{"formula": "LaIr3Ga2", "sg": "P6/mmm", "xc": "r2SCAN", "volume [Å³/atom]": 17.7}
{"formula": "melilite-type MgO7Si2Sr2", "xc": "r2SCAN", "volume [Å³/atom]": 13.8, "experiment": "volume = 13.81 Å³/atom (293 K, diffraction)"}
{"formula": "rutile-type IrO2", "xc": "vdW-DF3-opt2", "volume [Å³/atom]": 10.7, "experiment": "volume = 10.68 Å³/atom (diffraction)"}
{"formula": "Cd3CsNaO4", "sg": "Cm", "xc": "HSE06", "volume [Å³/atom]": 17.6}
{"formula": "TlLuTe2", "sg": "R-3m", "xc": "r2SCAN+rVV10", "volume [Å³/atom]": 38.1}
{"formula": "Hg2GeSe2S2", "sg": "P21", "xc": "r2SCAN", "volume [Å³/atom]": 25.6}
{"formula": "Heusler GaRu2Ta", "xc": "r2SCAN+rVV10", "volume [Å³/atom]": 14.4}
{"formula": "F3RbTeTh", "sg": "P3m1", "xc": "r2SCAN", "volume [Å³/atom]": 21.8}
{"formula": "PdSnZr", "sg": "F-43m", "xc": "r2SCAN", "volume [Å³/atom]": 21.4, "experiment": "volume = 21.05 Å³/atom (diffraction)"}
{"formula": "wurtzite FLi", "xc": "PBE0", "volume [Å³/atom]": 10.0, "experiment": "FLi (Fm-3m): volume = 8.17 Å³/atom (diffraction)"}
{"formula": "HLiPt", "sg": "P4/mmm", "xc": "r2SCAN", "volume [Å³/atom]": 9.7}
{"formula": "CuH3K", "sg": "I4/mmm", "xc": "r2SCAN", "volume [Å³/atom]": 11.8}
{"formula": "CuIIn2Se3", "sg": "P1", "xc": "r2SCAN+rVV10", "volume [Å³/atom]": 28.3}
{"formula": "HfSe2", "sg": "R-3m", "xc": "r2SCAN+D4", "volume [Å³/atom]": 26.4}
{"formula": "CuRbS4Y2", "sg": "Cmcm", "xc": "r2SCAN", "volume [Å³/atom]": 23.4}
{"formula": "Au6Ca3Ga5", "sg": "Immm", "xc": "r2SCAN", "volume [Å³/atom]": 19.6}
{"formula": "InSc", "sg": "P4/mmm", "xc": "LDA", "volume [Å³/atom]": 20.7}
{"formula": "BiKMg", "sg": "P4/nmm", "xc": "HSE06", "volume [Å³/atom]": 31.6}
{"formula": "AlCdLa", "sg": "Imma", "xc": "PBE", "volume [Å³/atom]": 24.4}
{"formula": "F6TaTl", "sg": "R-3", "xc": "r2SCAN", "volume [Å³/atom]": 19.5}
{"formula": "OSn", "sg": "P21/c", "xc": "r2SCAN", "volume [Å³/atom]": 20.5, "experiment": "OSn (P4/nmm): volume = 17.46 Å³/atom (diffraction)"}
{"formula": "AlBi2InSe6", "sg": "P3m1", "xc": "optB86b-vdW", "volume [Å³/atom]": 27.4}
{"formula": "CaPb3Cl4F4", "sg": "P4mm", "xc": "r2SCAN", "volume [Å³/atom]": 19.6}
{"formula": "AsCl6Cs", "sg": "P1", "xc": "r2SCAN+rVV10", "volume [Å³/atom]": 29.3}
{"formula": "AgLiS4Y2", "sg": "P2/m", "xc": "r2SCAN", "volume [Å³/atom]": 21.1}
{"formula": "IrP4Pt3Sr4", "sg": "R3", "xc": "r2SCAN", "volume [Å³/atom]": 21.7}
{"formula": "Ag2Ga2Se3S", "sg": "C2", "xc": "HSE06", "volume [Å³/atom]": 24.2}
{"formula": "LiPS4Zn", "sg": "I-4", "xc": "r2SCAN+rVV10", "volume [Å³/atom]": 19.7, "experiment": "volume = 20.96 Å³/atom (diffraction)"}
{"formula": "AlBa4Si3", "sg": "Amm2", "xc": "r2SCAN", "volume [Å³/atom]": 33.3}
{"formula": "scheelite-type F4SrZn", "xc": "r2SCAN", "volume [Å³/atom]": 14.4, "experiment": "volume = 14.42 Å³/atom (diffraction)"}
{"formula": "LiS2Sb", "sg": "P4/mmm", "xc": "HSE06", "volume [Å³/atom]": 19.6}
{"formula": "F2I4W", "sg": "C2/m", "xc": "r2SCAN+rVV10", "volume [Å³/atom]": 30.0}